r²SCAN run on Hg3BeS4 (I-42m, #121) finished: computed least direct gap = 0.79 eV
HSE run on AgCl (P63/mmc, #194) finished: computed least direct gap = 2.87 eV, computed band gap with spin-orbit coupling = 2.75 eV [measured: AgCl (Fm-3m): smallest direct gap 5.15 eV, band gap 3.0 eV]
HSE run on SrCaSiO4 (Pnma, #62) finished: computed least direct gap = 5.34 eV
HSE run on Li7TaO6 (R3, #146) finished: computed least direct gap = 6.35 eV
HSE run on Sr2BeSb2 (Pmmn, #59) finished: computed least direct gap = 0.41 eV, computed band gap with spin-orbit coupling = 0.00 eV
HSE run on Mn5Ta4O15 (P3c1, #158) finished: computed least direct gap = 3.86 eV, density = 7.52 g/cm³, energy above competing phases = 20 meV/atom
HSE run on DyAgS2 (R-3m) (remark: 4f levels left out) finished: computed least direct gap = 3.72 eV, computed band gap with spin-orbit coupling = 3.06 eV
HSE run on NdAgCl4 (P3, #143) (remark: 4f levels left out) finished: computed least direct gap = 4.97 eV
HSE run on InAs3O9 (P-6c2) finished: computed least direct gap = 4.71 eV, computed band gap with spin-orbit coupling = 4.53 eV
HSE run on Ag2Cd2P3S9 (R32, #155) finished: computed least direct gap = 2.86 eV, density = 3.31 g/cm³, energy above competing phases = 7 meV/atom
HSE06+D3 run on Cd4(OH)ICl2F4 (R-3m, #166) finished: computed least direct gap = 2.39 eV, computed band gap with spin-orbit coupling = 2.20 eV, density = 5.45 g/cm³, energy above competing phases = 51 meV/atom
HSE06+D3 run on Hg2(BF4)F3 (R-3) finished: computed least direct gap = 3.66 eV, computed band gap with spin-orbit coupling = 3.56 eV, density = 5.42 g/cm³, energy above competing phases = 39 meV/atom